Calculated properties

Task: estimate the rVV10 result for Al3 As2 N1 in P-3m1, trigonal.
Answer: volume 15.5 Å³ per atom

Task: estimate the r²SCAN result for Ga2 Hf3 in P4/mbm, tetragonal (+1% biaxial strain in the (001) plane).
Answer: volume 19.2 Å³ per atom

Q: What does rev-vdW-DF2 give for Nb1 Pd4 Pt2 Zr1 in P4/mmm, tetragonal?
A: The volume is 15.8 Å³ per atom.

Q: What does r²SCAN give for TiMoMn4 in F-43m (-1.6% biaxial strain in the (001) plane)?
A: The volume is 12.2 Å³ per atom.

Q: What does PBEsol give for As3 Li1 O8 in C2/m, monoclinic (-1.5% biaxial strain in the (001) plane)?
A: The volume is 11.8 Å³ per atom.

Task: estimate the EAM (force field) result for Mo1 Ni3 in Pmmn, orthorhombic (remark: doubtful: it relaxed to a cell whose proportions differ from the given one's by over 8%).
Answer: volume 12.0 Å³ per atom
Measurements on it find a volume of 11.90 Å³/atom (diffraction).

Q: What does r2SCAN+rVV10 give for GeWSSe3 in Pm?
A: The volume is 22.3 Å³ per atom.

Q: What does PET-OMat-S (machine-learned potential) give for C1 N3 Ru2 V2 in Cmmm, orthorhombic?
A: The volume is 9.5 Å³ per atom.